Calculated properties

Compound	Space group	Case	Method	Result	experiment
GeHf2N4	P2_1/m, monoclinic	-	PET-OMat-S (machine-learned potential)	softest optical mode frequency at q = 0 (negative if unstable) -131.2 cm-1	-
yuanjiangite (AuSn)	-	-	revTPSS	cell volume per atom 22.5 Å³ per atom	volume = 22.35 Å³/atom (diffraction)
BZO (BaZrO3)	P4mm, tetragonal	in the PbZrO3 lattice	GW (G₀W₀@PBE)	calculated E_gap 4.62 eV	unstrained BaZrO3 (Pm-3m): band gap = 4.93 eV (powder, diffuse reflectance)
Sc2Ge2Te5	P-3m1	-	rev-vdW-DF2	cell volume per atom 28.5 Å³ per atom	-
W4S7Te	P3m1, trigonal	uniaxially strained by +1.5% along [11-20]	PBE+D3(BJ)	cell volume per atom 18.3 Å³ per atom	-
In3NAs2	Imm2, orthorhombic	-	r²SCAN	cell volume per atom 23.5 Å³ per atom	-
Pb2SnZrO6	Fm-3m, cubic	-	LDA	calculated minimum direct energy gap 2.426 eV	-
Zn3Sb2S2Cl8	C2/m, monoclinic	-	PBEsol	hole effective mass (harmonic mean over directions) 1.481 mₑ	-